First-principles data

## Ga5P3As2 in R3m
PET-OMat-S (machine-learned potential) results
elastic modulus C44: 39.09 GPa

## Sc2CrFeO6 in R3
PET-OMat-S (machine-learned potential) results
elastic modulus C44: 83.54 GPa

## In2GaAlS6 in P-6m2
SevenNet-0+D3(BJ) (machine-learned potential) results
elastic modulus C44: 31.98 GPa
Poisson's ratio (Hill): 0.390
polycrystalline longitudinal sound velocity: 4.958 km/s
transverse elastic wave velocity in the polycrystal: 2.106 km/s
Debye temperature derived from elastic moduli: 257.5 K

## niobium monophosphide (NbP) in I4_1md
DFT-PBE results
elastic modulus C44: 99.18 GPa
Poisson's ratio (Hill): 0.263
polycrystalline longitudinal sound velocity: 7.180 km/s
transverse elastic wave velocity in the polycrystal: 4.070 km/s
Debye temperature derived from elastic moduli: 535.0 K
measured: C44 109 GPa (tetragonal non-centrosymmetric, single crystal, 77 K, ultrasound pulse-echo)

## stannite Cu2ZnGeSe4 in I-42m
DFT-r2SCAN results
elastic modulus C44: 41.93 GPa
Poisson's ratio (Hill): 0.307
polycrystalline longitudinal sound velocity: 4.420 km/s
transverse elastic wave velocity in the polycrystal: 2.332 km/s
Debye temperature derived from elastic moduli: 277.9 K
measured: Debye temperature 260 K (polycrystal, from elastic constants, from ultrasonic pulse-echo speeds of sound)

## PbLa2SnO6 in R3
SevenNet-l3i5 (machine-learned potential) results
elastic modulus C44: 34.93 GPa
Poisson's ratio (Hill): 0.346
polycrystalline longitudinal sound velocity: 4.429 km/s
transverse elastic wave velocity in the polycrystal: 2.147 km/s
Debye temperature derived from elastic moduli: 280.2 K

## SiGe in P6_3/mmc
GFN1-xTB (tight binding) results
elastic modulus C44: 30.89 GPa

## MnSnTe3 in R3
MACE-MPA-0 (machine-learned potential) results
remark: doubtful: it relaxed to a cell whose proportions differ from the given one's by over 8%
elastic modulus C44: 10.81 GPa
Poisson's ratio (Hill): 0.285
polycrystalline longitudinal sound velocity: 2.508 km/s
transverse elastic wave velocity in the polycrystal: 1.375 km/s
Debye temperature derived from elastic moduli: 145.9 K

## CaAgAs in P6_3/mmc
MACE-MPA-0 (machine-learned potential) results
elastic modulus C44: 25.19 GPa
Poisson's ratio (Hill): 0.283
polycrystalline longitudinal sound velocity: 3.974 km/s
transverse elastic wave velocity in the polycrystal: 2.187 km/s
Debye temperature derived from elastic moduli: 256.3 K
measured: CaAgAs (P-62m): Debye temperature 278 K (single crystal, calorimetric, low-temperature Cp/T fit with T^3 and T^5 terms)

## Au in Fm-3m
DFT-PBEsol results
elastic modulus C44: 38.58 GPa
measured: C44 41.5 GPa (fcc, single crystal, 298 K)

## Ca2TiSiO6 in P4/mmm
rigid-ion Morse (force field) results
elastic modulus C44: 150.1 GPa
Poisson's ratio (Hill): 0.264
polycrystalline longitudinal sound velocity: 9.353 km/s
transverse elastic wave velocity in the polycrystal: 5.298 km/s
Debye temperature derived from elastic moduli: 800.1 K

## InGaNAs in P3m1
SevenNet-0 (machine-learned potential) results
elastic modulus C44: 20.36 GPa